DFT (r2SCAN) run on SiSn (P63mc, No. 186), +2% uniaxial strain along [1-100] finished: volume per atom = 27.5 Å^3/atom
DFT (PBEsol) run on Mo2S3Se, free-standing 2D crystal, +2.4% biaxial strain in its plane (remark: doubtful) finished: conduction band minimum below the vacuum level = 4.60 eV
DFT (PBEsol) run on Mo2N3Ta (P-6m2, No. 187) finished: formation energy = -0.80 eV per atom
PET-OMat-S (machine-learned potential) run on Li2O6PTa (P4/m, No. 83) finished: shear modulus (VRH average) = 129.9 GPa, modulus of elasticity (Hill average) = 314.4 GPa, second-order elastic constant C11 = 327.4 GPa, second-order elastic constant C12 = 130.8 GPa, second-order elastic constant C13 = 72.43 GPa, second-order elastic constant C33 = 422.7 GPa
DFT (PBE) run on Fe3Ni2 (P4/mmm, No. 123), +1.5% biaxial strain in the (100) plane, other dimensions held (remark: doubtful) finished: strain energy = 6.367 meV/atom
MACE-MPA-0+D3(BJ) (machine-learned potential) run on HfO8Zr3 (R-3m, No. 166) (remark: without LO-TO splitting) finished: top zone-centre optical mode = 660 1/cm
RPBE run on HgLiNa (P-6m2, No. 187), on the lattice of NaAuHg finished: second-order elastic constant C13 = 12.61 GPa, second-order elastic constant C33 = 25.32 GPa, second-order elastic constant C44 = 5.85 GPa, Poisson's ratio νH in the Hill approximation = 0.319, polycrystalline longitudinal sound velocity = 2.459 km s⁻¹, polycrystalline transverse sound velocity = 1.267 km s⁻¹
optB86b-vdW run on O4SiSn (P21, No. 4), +0.75% shear strain between [001] and [010] finished: electron effective mass = 0.57 m₀
DFT (PBEsol) run on AlGa2InO6 (P-3m1, No. 164), +1% biaxial strain in the (0001) plane, other dimensions held finished: theoretical bandgap = 2.01 eV
DFT (LDA) run on MoO6TaV2 (R3, No. 146) finished: formation energy = -2.55 eV per atom
DFT (r2SCAN) run on ZrN (P63/mmc) finished: volume per atom = 12.6 Å^3/atom [experiment: ZrN (Fm-3m): volume = 11.99 Å³/atom (diffraction)]
Stillinger-Weber (force field) run on CdS6Zn5 (P3m1, No. 156), at 1 GPa finished: volume per atom = 20.3 Å^3/atom
PBE+U run on Eu5Mn2Si6 (R-3m, No. 166) finished: maximum local spin moment = 6.870 μ_B
DFT (PBEsol) run on CoMnPt2 (Pmmm, No. 47) finished: formation energy = -0.22 eV per atom
revPBE run on TiSiO4 (Cmmm) finished: harmonic average of the effective mass of holes over crystal directions = 1.817 m₀
DFT (PBEsol) run on TiHfCN (P4/mmm), +1.6% uniaxial strain along [001] finished: density of states within about 0.2 eV of the Fermi energy = 0.308 states/eV per atom, mean magnitude of the group velocity on the Fermi surface = 6.424 10⁵ m/s, strain energy = 4.905 meV/atom, longitudinal stress in uniaxial tension (+) or compression (−) = 8.663 GPa
DFT (PBEsol) run on Cl6HfNb (Fm-3m, No. 225) finished: density of states within about 0.2 eV of the Fermi energy = 0.659 states/eV per atom
DFT (PBEsol) run on HfO9Pb3Ti2 (P4/mmm, No. 123) finished: electron effective mass = 0.71 m₀
PET-OMAD-S (machine-learned potential) run on Hf2N3Nb (P-3m1, No. 164), +4.5% uniaxial strain along [0001] finished: strain energy = 17.69 meV/atom, longitudinal stress in uniaxial tension (+) or compression (−) = 9.811 GPa
DFT (PBE) run on Ba2NiWO6 (Fm-3m) finished: theoretical bandgap = 1.11 eV [experiment: band gap = 3.2 eV (powder, UV-visible diffuse reflectance)]
MACE-MPA-0 (machine-learned potential) run on collapsed tetragonal As2Fe2La finished: bulk modulus = 122 GPa
DFT (r2SCAN) run on MoNi4 (I4/m, No. 87) finished: density of states within about 0.2 eV of the Fermi energy = 1.005 states/eV per atom
r2SCAN+D3(BJ) run on CSeSnZn (I212121, No. 24), -1.5% uniaxial strain along [010] finished: theoretical bandgap = 0.22 eV
DFT (LDA) run on GaAlPSb (P3m1) finished: formation energy = -0.26 eV per atom